Computed values

TiNb2Al8 in C2/m | PBEsol | density of states N(E) averaged over approximately E_F ± 0.4 eV: 0.466 states/eV per atom
ordered Sn0.5Si0.5O2(010) slab in Cmmm, 9.7 Å film | HSE06@PBE | VBM depth below vacuum: 8.30 eV
ordered InSe0.5S0.5 in P-6m2, Cd_In (next to 1 In and 3 Se), 1 in 16 | r2SCAN+D3(BJ) (remark: doubtful: the moment doesn't fit the electron count, so bands are partly filled on this k-mesh) | calculated width of the largest electronic gap close to E_F: 0.604 eV | calculated gap between the highest occupied and lowest unoccupied levels: 0.000 eV
ordered Cs0.5Na0.5F in R-3m | PBEsol | compression modulus: 30 GPa
TaAlO4 in P2/c, Zr_Ta, 1 in 4 | LDA (remark: doubtful: the moment doesn't fit the electron count, so bands are partly filled on this k-mesh) | total magnetization of the cell: 0.721 Bohr magnetons | maximum spin magnetic moment on a single atom: 0.088 Bohr magnetons
2H-MoTe2 in P63/mmc, sheet, 2 layers | vdW-DF-cx | calculated band gap: 1.00 eV; vs experiment: MoTe2 (P63/mmc): optical gap 1.15 eV (film, 2 layers, 2 K, photoluminescence)
PtAu in P4/mmm | PBEsol | volume per atom: 15.9 Å³/atom
ordered Cd0.25Mg0.75Te in Pm | LDA | E_form: -0.70 eV/atom
CSi7 in Amm2, O_i^{0}, 32-atom cell, C-rich | PBEsol | energy of formation: -3.15 eV
orthorhombic SnS(110) slab in Pnma, 7.6 Å film | PBE | VBM depth below vacuum: 5.15 eV; vs experiment: SnS (Pnma): ionisation energy 4.71 eV (single crystal, 300 K, XPS)
ordered Mg0.5Cd0.5Te in P3m1, Sb_Mg, 1 in 9 | HSEsol | calculated width of the largest electronic gap close to E_F: 1.528 eV | calculated gap between the highest occupied and lowest unoccupied levels: 0.000 eV | maximum spin magnetic moment on a single atom: 0.036 Bohr magnetons
WC-type MoP(11-20) slab, 8.1 Å film | PBEsol | WF: 4.63 eV